When tetragonal TaVC2 (P4/mmm, No. 123) is calculated with BEEF-vdW, the electronic DOS in a window of about ±0.4 eV centered on the Fermi energy is 0.531 states/eV per atom, the maximum zone-centre phonon frequency ω_max of the modelled cell is 677.2 cm⁻¹ and the ΔH_mix relative to TaC (Fm-3m) and VC (Fm-3m) is 44.28 meV/atom. We ran r2SCAN meta-GGA on tetragonal Zn6S3Se2Te (P-4m2, No. 115) (remark: doubtful) and found that its direction-averaged hole mass mh (harmonic mean) is 0.488 mₑ. When triclinic Pt2Se2ClF3 (P1, No. 1) is calculated with rVV10 (remark: doubtful), the direction-averaged hole mass mh (harmonic mean) is 2.038 mₑ. When orthorhombic Al3AsSb2 (Imm2, No. 44) is calculated with DFT (PBEsol) (remark: doubtful), the average ε∞ is 11.44, the directionally averaged lattice thermal conductivity κL at 300 K is 30.54 W/(m·K), the Tr(κL)/3 at 300 K with zero isotopic mass variance is 31.03 W/(m·K) and the polarization-averaged long-wavelength refractive index is 3.383. When zinc-blende AlP (F-43m) (-2.4% biaxial strain in the (111) plane) is calculated with SevenNet-l3i5 (machine-learned potential), the strain-induced change in total energy is 14.22 meV/atom and the direction-averaged in-plane stress σip (positive for tension) is -4.700 GPa. We ran PET-OMat-S (machine-learned potential) on monoclinic ordered Si0.5Ge0.125Sn0.375 (P2, No. 3) (remark: without LO-TO splitting) and found that its top zone-centre optical mode is 405 cm⁻¹. When tetragonal Sr4Sb2O (I4mm, No. 107) (+2.4% biaxial strain in the (001) plane) is calculated with r2SCAN meta-GGA, the out-of-plane strain ε⊥ for the (001) orientation is -1.742 %. We ran MS-B86bl on rhombohedral Al6Si5 (R-3c, No. 167) (-2.4% biaxial strain in the (0001) plane, other dimensions held) and found that its strain-induced change in total energy is 13.82 meV/atom and its direction-averaged in-plane stress σip (positive for tension) is -4.955 GPa. When tetragonal TaSiAs (P4/nmm, No. 129) is calculated with DFT (PBEsol), the lattice parameter a is 3.480 Å, the lattice parameter c is 7.854 Å, the mass density is 9.917 g/cm3 and the average nearest-neighbor distance is 2.596 Å. Experimentally, it has a = 3.499, c = 7.857 Å (diffraction). When monoclinic SnPtO4 (P2/m, No. 10) is calculated with PET-OMAD-S (machine-learned potential) (remark: without LO-TO splitting), the top zone-centre optical mode is 740 cm⁻¹. When tetragonal Hf2WIn (P4/mmm, No. 123) is calculated with HSE06 hybrid DFT, the cell volume per atom is 20.1 Å³ per atom. We ran r²SCAN0 on trigonal CdGeTeO6 (P312, No. 149) and found that its calculated energy gap is 5.23 eV. We ran DFT-LDA on tetragonal Sc3ZnAlIn (I4/mmm, No. 139) (remark: doubtful: it includes the strain energy of another functional's geometry) and found that its formation enthalpy is -0.46 eV atom⁻¹. When Rh2In2Sn (P-3m1) is calculated with SevenNet-l3i5 (machine-learned potential), the formation enthalpy is -0.44 eV atom⁻¹. We ran mBEEF on monoclinic NaYAs2O7 (C2, No. 5) and found that its calculated lowest direct band-gap energy E_dir is 4.516 eV. When orthorhombic ordered Ga0.5Al1.5NBi (Cmm2, No. 35) (on the lattice of GaAl3N2Sb2) is calculated with HSE06 hybrid DFT, the electronic DOS in a window of about ±0.2 eV centered on the Fermi energy is 0.199 states/eV per atom.